Simulation summary

MS0 gives AsS2 (P-3m1) a density of states within about 0.2 eV of the Fermi level of 0.464 states/eV per atom and a mean Fermi velocity of 4.725 10⁵ m/s. PBEsol+D3(BJ) gives Mg4S2SeTe (P-4m2) a hole mass (harmonic mean over directions) of 0.633 m_e. PBEsol+DMFT gives CoPt2Cu2Al (Fmm2) (under 6 GPa) a calculated band gap of 0.00 eV. HSE06+D3 predicts that AsSe2 (C2/m) has a calculated band gap of 1.16 eV. Measurements on unstrained Mg2Si (Fm-3m) find a band gap of 0.77 eV (extrapolated to 0 K). GGA-PBEsol gives antifluorite magnesium silicide (uniaxial [111] strain of +0.8%) (remark: doubtful: the gap is so narrow that the bands may be crossed or inverted) a calculated band gap of 0.09 eV. SevenNet-0 (machine-learned potential) predicts that orthorhombic lanthanum lutetium oxide (-1.2% equibiaxial strain in (100)) has an energy relative to the unstrained cell of 3.001 meV/atom and a mean in-plane stress, positive in tension of -2.738 GPa. HSE12 predicts that Al2Ti2O7 (C2/c) (uniaxial [001] strain of +0.75%) has a calculated band gap of 5.82 eV. r2SCAN+D3(BJ) predicts that GeI3 (R-3) has a volume of 42.8 Å³/atom. LDA predicts that infinite-layer SrCuO2 (-1.2% equibiaxial strain in (100)) has a volume of 12.4 Å³/atom. HSE06 gives Zr2MnIr2CuAl2 (P-4m2) (remark: without LO-TO splitting) a top optical phonon of 343 cm-1. GGA-PBEsol gives Pb2LiCuS2F2 (P-4m2) (-2.4% equibiaxial strain in (001)) a volume of 16.4 Å³/atom. PBEsol+SOC gives TiFeNiAl (F-43m) a density of states within about 0.2 eV of the Fermi level of 0.808 states/eV per atom and a largest orbital moment on one atom, in size of 0.004 μB.